Calculated properties

GGA-PBEsol run on PbMg3SeTe3 (#25) (remark: without LO-TO splitting) finished: top zone-centre optical mode = 266 cm⁻¹
MACE-MPA-0+D3(BJ) (machine-learned potential) run on V4I3Br5 (Cm) (remark: not the ground state) finished: modulus of rigidity (Hill average) = 10.06 GPa, Young's modulus (Voigt–Reuss–Hill average) = 24.27 GPa, maximum phonon frequency at Γ (simulation cell) = 232.9 cm⁻¹, energy relative to the composition-weighted average of VI2 and VBr2 in their P-3m1 forms = 13.41 meV/atom, Poisson's ratio (Voigt–Reuss–Hill average) = 0.207
SevenNet-l3i5 (machine-learned potential) run on Sc2OS (#166) finished: bulk modulus B_0 = 120 GPa
r²SCAN+SOC run on Ga5N4As (#160) finished: mean atomic volume = 13.3 Å³/atom
GGA-PBEsol run on Ta8Si3C (#164) finished: bulk modulus B_0 = 192 GPa
OFR2 run on Ca2Pd3Sn2 (#160) finished: mean atomic volume = 20.9 Å³/atom
HSE06 hybrid DFT run on KAlSnO4 (#82) finished: computed E_g^dir = 4.894 eV
HSE06 hybrid DFT run on Na2Rb2SSe (P4mm) finished: computed E_g^dir = 2.349 eV
SevenNet-0 (machine-learned potential) run on NaAuO2 (#63) finished: mean atomic volume = 15.9 Å³/atom
PBEsol on HSE06 bands with spin–orbit coupling run on GeSi7 (P-43m) (remark: doubtful) finished: directionally averaged electron mobility at 300 K = 1875 cm²/(V s), electron mobility μ_e in the loading direction at T = 300 K = 1875 cm²/(V s), mean transverse electron mobility (⊥ to the loading axis, 300 K) = 1875 cm²/(V s), Tr(μ_h)/3 at T = 300 K = 766.9 cm²/(V s), μ_h along the stress axis at 300 K = 766.9 cm²/(V s), 300 K mobility of holes averaged over directions perpendicular to the stress = 766.9 cm²/(V s)
r2SCAN meta-GGA run on SnTl2Se2O8 (#166) (remark: without LO-TO splitting) finished: top zone-centre optical mode = 881 cm⁻¹
PET-MAD-S 1.6 (machine-learned potential) run on Ca4GaP (P4/mmm) finished: softest optical mode frequency at q = 0 (negative if unstable) = 60.00 cm⁻¹
HSEsol run on CdPt5P (#123) finished: softest optical mode frequency at q = 0 (negative if unstable) = 62.20 cm⁻¹
HSE06 hybrid DFT run on Li4HF3 (#221) finished: elastic constant C44 = 61.75 GPa, Poisson's ratio (Voigt–Reuss–Hill average) = 0.192, isotropic aggregate V_P = 7.616 km s⁻¹, v_t (polycrystal) = 4.702 km s⁻¹, elastic Debye temperature θ_D = 769.8 K
r²SCAN+D4 run on KMgPCl6 (#149), +3.6% (10-10) biaxial strain, out-of-plane dimension fixed finished: computed band gap = 3.48 eV
HSE06 hybrid DFT run on zincblende InSb (#216), -2% [110] uniaxial strain (remark: doubtful: the k-mesh, or the interpolation on it, may be too coarse) finished: computed E_g^dir = 0.304 eV, uniaxial stress (+ tensile, − compressive) = -1.420 GPa; vs experiment: unstrained InSb (cubic, F-43m): band gap 0.18 eV (300 K)
HSE06 hybrid DFT run on SrAlInSnO6 (#146) finished: computed band gap = 3.78 eV
optB86b-vdW run on ScZn2 (#164) finished: electronic density of states near the Fermi level (within about 0.2 eV) = 0.582 states/eV per atom
PBEsol0+SOC run on CaCdO2 (P3121) finished: bulk modulus B_0 = 101 GPa
r2SCAN meta-GGA run on Ti2GaN (#166) finished: calculated density = 5.763 g/cm3, average nearest-neighbor distance ⟨d_NN⟩ = 2.254 Å, lattice constant a = 2.992 Å, c-axis lattice parameter = 20.00 Å, minimum pair distance r_min around Ga sites = 2.780 Å; vs experiment: Ti2GaN (P63/mmc): density 5.75 g/cm³ (theoretical density from lattice parameters)
optB88-vdW run on SnWMoTe6 (#8) finished: formation energy from the elements = -0.03 eV per atom
PBEsol+DMFT run on Ba2NiCuAs2 (#187), cell parameters taken from Ba2NiAuAs2 finished: largest long-lived d-shell local moment in the paramagnetic state = 0.462 μ_B, largest instantaneous d-electron local moment = 0.987 μ_B, mass enhancement m*/m = 2.309
optPBE-vdW run on W2P3 (P-6m2) finished: electronic density of states near the Fermi level (within about 0.2 eV) = 0.255 states/eV per atom, modulus of rigidity (Hill average) = 92.29 GPa, Young's modulus (Voigt–Reuss–Hill average) = 235.1 GPa, elastic constant C11 = 258.5 GPa, elastic constant C12 = 81.66 GPa, elastic constant C13 = 134.9 GPa
r²SCAN+D3(BJ)-ATM run on KScTe2 (#166) finished: softest optical mode frequency at q = 0 (negative if unstable) = 94.77 cm⁻¹, ε_∞ (isotropic average) = 7.118, orientationally averaged refractive index in the long-wavelength limit = 2.668
HSE03 run on 2H-VS2 (#194) finished: highest spin moment of any atom = 1.121 μ_B
GW (G0W0 from r²SCAN) run on NaIrSe2 (#160), cell parameters taken from NaIrS2 finished: computed E_g^dir = 1.487 eV
GGA-PBEsol run on pyrite-type PbO2 finished: mean atomic volume = 12.9 Å³/atom; vs experiment: PbO2 (P42/mnm): volume 13.88 Å³/atom (diffraction)
HISS run on TiAl3-type VPd3, +2% (001) biaxial strain, out-of-plane dimension fixed finished: electronic density of states near the Fermi level (within about 0.2 eV) = 0.263 states/eV per atom, spin polarization near the Fermi level = -31.95 %, highest spin moment of any atom = 2.497 μ_B
GGA-PBEsol run on Ta8Hg (#139) finished: bulk modulus B_0 = 201 GPa
HSE06 hybrid DFT run on AgCuZnSiSe4 (#82), +1% (100) biaxial strain, out-of-plane dimension fixed finished: average nearest-neighbor distance ⟨d_NN⟩ = 2.396 Å, smallest first-neighbour distance of silicon = 2.308 Å, longest Si bond length in the first coordination shell = 2.308 Å
DFT-LDA run on TaPd6Al (#123) finished: electronic density of states near the Fermi level (within about 0.2 eV) = 0.123 states/eV per atom
BLYP run on NbW2 (#67) finished: electronic density of states near the Fermi level (within about 0.2 eV) = 0.514 states/eV per atom